Computed values

Crystal  Symmetry  System  Functional  Volume [Å³/atom]  experiment
Ga3AlAs4  Amm2  -3% uniaxial strain along [001]  PET-OMat-S+D3(BJ) (machine-learned potential)  22.7  -
CuAlO2  R3m, rhombohedral  under 4.5 GPa pressure  PBE+D3(BJ)  9.4  CuAlO2 (R-3m) at ambient pressure: volume 10.04 Å³/atom (diffraction)
ordered Mg0.25Zn0.75O  Pmm2, orthorhombic  biaxially strained by +0.75% in the (001) plane  BLYP+D3  12.5  -
Zn6WTeN8  Pm, monoclinic  +1.2% [001] uniaxial strain  SevenNet-l3i5 (machine-learned potential)  12.9  -
ordered BiTe0.5Se0.5  P3m1, trigonal  -4.5% [1-100] uniaxial strain  PET-MAD-S 1.6+D3(BJ) (machine-learned potential)  31.9  -
MoVN2  P4/mmm, tetragonal  under 5 GPa pressure  DFT-PBEsol  9.1  -
W2Al  P42/mnm, tetragonal  biaxially strained by +1% in the (110) plane  EAM (force field)  16.7  -
FeCoNi2  Pmma, orthorhombic  -  revPBE  11.4  -
LiMgH2  P4/mmm  -  LAK  12.2  -
Hf2S3O  P21, monoclinic  -  PET-MAD-S 1.6 (machine-learned potential)  18.8  -
Mn3AlC  Pm-3m, cubic  -  PET-OMat-S (machine-learned potential)  11.0  -
V2CGe MAX phase  -  -  rSCAN  11.7  -